First-principles data

Task: estimate the PBEsol result for orthorhombic Fe4 Pd3 Pt2 (Imm2).
Answer: cell volume per atom 13.5 Å³ per atom

Q: What does r2SCAN give for RbCrSe2 (R3m)?
A: The cell volume per atom is 24.9 Å³ per atom.

Q: What does PBEsol give for tetragonal Al2 Lu1 Ru4 Sc5 (I4/mmm)?
A: The cell volume per atom is 17.3 Å³ per atom.

Q: What does MACE-MPA-0+D3(BJ) (machine-learned potential) give for trigonal Ag1 P2 Sc1 Se6 (P-31c)?
A: The cell volume per atom is 23.3 Å³ per atom.

Task: estimate the r2SCAN result for orthorhombic La5 Ni1 Te2 (Pbam).
Answer: cell volume per atom 30.9 Å³ per atom

Q: What does PBEsol give for trigonal Al2 As1 B2 P3 (P3m1)?
A: The cell volume per atom is 16.2 Å³ per atom.

Q: What does PBEsol give for orthorhombic Co1 Si1 V1 (Pnma)?
A: The cell volume per atom is 11.8 Å³ per atom.
When Co1 Si1 V1 (Pnma) is measured, the volume is 12.23 Å³/atom (293 K, diffraction).

Q: What does PBEsol give for ZrPd2Sb (P63/mmc)?
A: The cell volume per atom is 18.2 Å³ per atom.